| Crystal | Symmetry | System | Functional | Remark | Result | experimental value |
|---|---|---|---|---|---|---|
| Sr7ZnAl16Si16O64 | P1 | - | LDA | - | net magnetic moment 0.00 μB per atom | - |
| TiRhSi | Pnma | (201) surface | r²SCAN | - | work function 4.25 eV | - |
| CeRu2OsB2 (cerium ruthenium osmium boride) | Cmmm | - | RPBE | - | adsorption energy of N by RPBE -1.13 eV | - |
| ordered Mg0.5Cd0.5S | Pmc21 | - | r²SCAN+rVV10 | - | net magnetic moment 0.00 μB per atom | - |
| intermetallic Cu3Ag | P4/nmm | interstitial helium atom | r²SCAN | - | volume that one added He atom takes up 23.2 Å³; change of the cell's net moment with one He atom added 0.00 μB | - |
| X2-yttrium orthosilicate | - | - | HSE06 | - | calculated band gap 6.48 eV | optical gap 6.69 eV (8 K) |
| CaIn2Te4 (calcium indium telluride) | I-4 | - | r²SCAN+rVV10 | - | formation energy -0.76 eV per atom | - |
| Nb2Ni3Si Laves phase | - | - | r²SCAN | - | density 8.35 g/cm³; energy above competing phases 9 meV/atom; cohesive energy 5.75 eV/atom; states at Fermi level 0.59 per eV per atom | - |
| Zn2Mn3O8 | P63mc | - | r²SCAN | - | net magnetic moment 0.69 μB per atom | - |
| Mg2VN3 (magnesium vanadium nitride) | Cmc21 | neutral missing vanadium atom | r²SCAN | - | change of the net moment by a vacancy 1 μB | - |
| DyHf4N6 (dysprosium hafnium nitride) | Cmcm | - | r²SCAN | 4f moments left out | net magnetic moment 0.00 μB per atom | - |
| Ga2AlAsTe3 | Cm | - | r²SCAN+rVV10 | - | formation energy -0.41 eV per atom | - |
| Zr4Re2N (zirconium rhenium nitride) | Fd-3m | - | r²SCAN | - | bulk modulus 194 GPa | - |
| Bi17In6AlO36 (bismuth indium aluminum oxide) | P1 | (2-10) facet | r²SCAN | - | surface energy 0.37 J/m² | - |
| Hg2TeS | I-42d | - | r²SCAN+rVV10 | - | shear modulus 13 GPa; Young's modulus 36 GPa | - |
| CsAlTe3 (cesium aluminum telluride) | P21/c | - | r²SCAN | - | shear modulus 4 GPa; Young's modulus 11 GPa | - |